Computed values

r2SCAN+rVV10 gives PtTe$_5$ in P$\bar{3}$m1 a photon-energy span of the hyperbolic band of 0.00 eV, a chroma C* of 2, a CIELAB L* of 88, an a* (redness/greenness) of 1, a b* component in CIE L*a*b* color space of -1 and a minimum plasma energy over polarizations of 2.24 eV.

DFT (r2SCAN) predicts that Sc$_2$MgB$_6$ in Cmmm has an enthalpy of formation of -0.7 eV/atom.

DFT (r2SCAN) gives Mn$_5$FeAs$_4$ in C2/m a max. atomic moment of 3.97 μB, a saturation magnetic polarisation J$_s$ of 0.00 T, an abs((N_↑ − N_↓)/(N_↑ + N_↓)) at E$_F$ of 0.00 % and a min(E$_{non}$-FM) − E$_{FM}$ of -74 meV per magnetic atom.

DFT (r2SCAN) predicts that zinc-blende ZnS has a crystal density of 4.13 g/cc, a formation energy ΔE$_{cp}$ relative to the most competing phases of -599 meV per atom and a cohesive energy E$_c$ of 3.19 eV/atom. In the lab, ZnS (F-43m) shows a density of 4.08 g/cm³ (zincblende, theoretical (fully dense)) and a cohesive energy of 3.17 eV per atom (β, 298 K).

G0W0@r2SCAN (with r2SCAN's spin-orbit coupling added) gives Ca3In2Si3O12 in Ia-3d a minimum vertical band gap from one-shot GW with spin-orbit coupling of 6.74 eV and a calculated energy of the minimum direct gap above E$_g$ in G₀W₀ with SO coupling of 0.00 eV.

r2SCAN+rVV10 predicts that AgAlSnSe$_4$(101) in I$\bar{4}$ has a surface formation energy of 0.6 J m-2.

DFT (r2SCAN) predicts that NiGe in P$\bar{6}$2m has an enthalpy of formation of -0.2 eV/atom.

AMSET (r2SCAN's bands fitted to HSE06's, with spin-orbit coupling) gives zinc-blende GaP (temperature: 300, bands: hse06, carriers: holes, doping: 19) a S (AMSET, p = 10¹⁹ cm⁻³, T = 300 K) of 309 μV/K, a p-type PF_max (AMSET, 300 K) of 41.9 μW/(cm K²), a p-type PF_max (AMSET, best axis, 300 K) of 41.9 μW/(cm K²), an AMSET p-type PF_best/PF_worst at 300 K and the optimal doping for the best axis of 1.0 and a maximum p-type thermoelectric figure of merit at 300 K (assumed κ$_L$) of 0.60.

r2SCAN+U+rVV10 predicts that brownmillerite-type Ca$_2$Co$_2$O$_5$ in Pnma has an enthalpy of formation of -2.1 eV/atom.

DFT (r2SCAN) predicts that GeTe$_2$ in P$\bar{3}$m1 (wavelength: 1240, thickness: 10) has a b* component in CIE L*a*b* color space of 5, a chroma C* of 9, a solar absorptivity of a planar surface of 17 %, a daylight transmittance at a film thickness of 10 nm of 32 %, a photon-energy span of the hyperbolic band of 0.00 eV and an absolute reflectance anisotropy between polarizations at 1240 nm of 7 points.

hybrid DFT (HSE06) gives Bi$_4$WMoO$_{12}$ in P2$_1$ a calculated bandgap of 3.2 eV. Measurements on Bi4WMoO12 (alloy, Pca21) find a band gap of 2.59 eV (diffuse reflectance).

DFT (r2SCAN) predicts that Zr$_4$B$_6$S in P$\bar{6}$m2 has a compression modulus of 219 GPa.